{"formula": "2H-MoSe2", "xc": "r²SCAN+D3", "high-frequency dielectric constant ε∞": 13.0, "experiment": "electronic permittivity 17.1 (2H, in the basal plane, infrared reflectivity)"}
{"formula": "Ce15B8N25", "sg": "#167", "xc": "DFT (PBEsol)", "lattice constant a [Å]": 13.954, "lattice parameter c [Å]": 20.648, "experiment": "a = 14.5, c = 21.155 Å (diffraction)"}
{"formula": "Cd12Ge17B8O58", "sg": "P-4", "xc": "vdW-DF2", "volume per atom [Å³ per atom]": 12, "experiment": "volume 11.02 Å³/atom (293 K, diffraction)"}
{"formula": "Ta2NiS5", "sg": "#63", "xc": "B3LYP", "remark": "it relaxed far from the starting structure", "computed lowest direct bandgap [eV]": 1.25, "experiment": "band gap 0.3 eV (single crystal, 15 K, electronic Raman scattering)"}
{"formula": "Ni2In-type MnPtGa", "xc": "PBE0", "spin moment per Mn atom [μB]": 4.32}
{"formula": "PbFeO(BO3)", "sg": "#62", "xc": "vdW-DF3-opt2", "remark": "in its own antiferromagnetic order", "net spin moment [μB per atom]": 0.0}
{"formula": "goslarite (ZnSO4·7H2O)", "xc": "revPBE+D3", "volume per atom [Å³ per atom]": 9}
{"formula": "stibnite Sb2S3", "xc": "optB88-vdW", "enthalpy of formation [eV atom⁻¹]": -0.3, "experiment": "formation enthalpy -157.7 kJ/mol (298 K)"}
{"formula": "Na2O2", "sg": "#189", "xc": "vdW-DF-cx", "lattice constant a [Å]": 6.245, "lattice parameter c [Å]": 4.490, "experiment": "a = 6.22, c = 4.47 Å"}
{"formula": "SbSeI", "sg": "Pnma", "xc": "r²SCANh", "remark": "without LO-TO splitting", "maximum zone-center phonon frequency (no LO-TO splitting) [1/cm]": 228, "experiment": "SbSeI (Pnma): highest zone-centre phonon 206 cm⁻¹ (film, Raman scattering)"}
{"formula": "B1 TaC", "xc": "HSE06 hybrid DFT", "volume per atom [Å³ per atom]": 11, "experiment": "volume 11.04 Å³/atom (diffraction)"}
{"formula": "MnPSe3", "sg": "#148", "xc": "vdW-DF-cx", "lattice constant a [Å]": 6.310, "lattice parameter c [Å]": 19.616, "experiment": "a = 6.387, c = 19.996 Å (rhombohedral layered van der Waals, hexagonal setting, diffraction)"}
{"formula": "Cs2PdSe8", "sg": "#142", "xc": "BEEF-vdW", "enthalpy of formation [eV atom⁻¹]": -0.5}
{"formula": "wurtzite MgTe", "xc": "DFT (PBEsol)", "volume per atom [Å³ per atom]": 34, "experiment": "volume 32.42 Å³/atom (diffraction)"}
{"formula": "L12 TmIn3", "xc": "r²SCANh", "volume per atom [Å³ per atom]": 24, "experiment": "volume 23.72 Å³/atom (diffraction)"}
{"formula": "YRh2", "sg": "Fd-3m", "xc": "LAK", "volume per atom [Å³ per atom]": 18, "experiment": "volume 17.49 Å³/atom (diffraction)"}
{"formula": "AgAsSe2", "sg": "#166", "xc": "OFR2", "volume per atom [Å³ per atom]": 21, "experiment": "volume 22.54 Å³/atom (diffraction)"}
{"formula": "CdIn2S4", "sg": "Fd-3m", "xc": "rev-vdW-DF2", "enthalpy of formation [eV atom⁻¹]": -0.7}
{"formula": "α-KHF2", "xc": "BLYP", "remark": "the highest of several in any direction", "long-wavelength LO phonon frequency ωLO [1/cm]": 1656}
{"formula": "triclinic CuWO4", "xc": "rVV10", "enthalpy of formation [eV atom⁻¹]": -1.8, "experiment": "formation enthalpy -1105 kJ/mol (298 K)"}
{"formula": "SnNb2O6", "sg": "#15", "xc": "r²SCANh", "lattice constant a [Å]": 17.114, "cell parameter along the b axis [Å]": 4.879, "lattice parameter c [Å]": 5.574, "β angle [degrees]": 91.37, "experiment": "SnNb2O6 (C2/c): a = 17.12 Å (film, 20 nm, X-ray diffraction, on the paper's own axes)"}
{"formula": "cristobalite-type BPO4", "sg": "#82", "xc": "PBE0", "computed lowest direct bandgap [eV]": 10.41}
{"formula": "beta-GaS", "sg": "#194", "xc": "DFT (PBE)", "lattice constant a [Å]": 3.630, "lattice parameter c [Å]": 17.780, "experiment": "a = 3.585, c = 15.5 Å (hP8)"}
{"formula": "Fe2P", "sg": "P-62m", "xc": "DFT-LDA", "net spin moment [μB per atom]": 0.4, "experiment": "saturation moment per atom 0.9567 μB (hexagonal Fe2P type, magnetisation)"}
{"formula": "cubic double perovskite Ba2MgWO6", "xc": "DFT (PBEsol)", "high-frequency dielectric constant ε∞": 4.62}
{"formula": "antifluorite Mg2Ge", "xc": "DFT (PBEsol)", "computed VBM–CBM gap [eV]": 0.1, "experiment": "band gap 0.57 eV (0 K, indirect)"}
{"formula": "CoP2", "sg": "P21/c", "xc": "r²SCAN0", "computed lowest direct bandgap [eV]": 1.18, "experiment": "band gap 0.34 eV (powder, temperature dependence of resistivity)"}
{"formula": "ceria (CeO2)", "sg": "Fm-3m", "xc": "HSE06+D3", "elastic tensor component C33 [GPa]": 417, "elastic tensor component C44 [GPa]": 63.5, "elastic tensor component C66 [GPa]": 63.5, "experiment": "C44 60 GPa (fluorite, single crystal, 298 K)"}
{"formula": "Na2WO4", "sg": "Fd-3m", "xc": "SCAN", "enthalpy of formation [eV atom⁻¹]": -2.3, "experiment": "formation enthalpy -1544.7 kJ/mol (single crystal, 298.15 K, solution calorimetry)"}
{"formula": "SrHI3O9", "sg": "#14", "xc": "r²SCANh", "computed VBM–CBM gap [eV]": 4.5}
{"formula": "La3LuSe6", "sg": "#58", "xc": "HSE06+D3", "computed VBM–CBM gap [eV]": 0.8, "experiment": "band gap 1.26 eV (powder, diffuse reflectance)"}
{"formula": "NH4Cl", "sg": "#215", "xc": "optB88-vdW", "elastic tensor component C33 [GPa]": 48.4, "elastic tensor component C44 [GPa]": 14.9, "elastic tensor component C66 [GPa]": 14.9}